DFT results

At the SevenNet-0 (machine-learned potential) level, MgCdSn₂O₆ [R3, rhombohedral] shows a shear modulus (Hill average) of 50.46 GPa, a Young's modulus (Hill average) of 134.3 GPa, an elastic constant C11 of 239.9 GPa, an elastic constant C12 of 120.3 GPa, an elastic constant C13 of 82.00 GPa and an elastic constant C33 of 170.2 GPa.
According to PW91, TiZrN₂ [P6̄m2, hexagonal] (on the lattice of HfZrN2) has a computed band gap of 0.00 eV.
Experimentally, Ta2O5 (Pmmm) has a volume of 12.73 Å³/atom (diffraction). At the GGA-PBE level, Ta₂O₅ [I4/mmm, tetragonal] shows a volume of 19.0 Å³/atom.
At the GGA-PBE level, Sc₃AlN₄ [Pm, monoclinic] (+3% uniaxial strain along [100]) shows a longest distance from Sc to its first shell of neighbours of 2.469 Å and a mean transverse strain of -0.830 %.